Calculated properties

Sr2TiHfO6 (P4/mmm) by SevenNet-0 (machine-learned potential) -> E_f -3.3 eV atom⁻¹
La₂CoO₄ (I4/mmm) by SevenNet-l3i5 (machine-learned potential) -> average volume per atom 14 Å³/atom; vs lab value: La2CoO4 (Cmce): volume 13.50 Å³/atom (diffraction)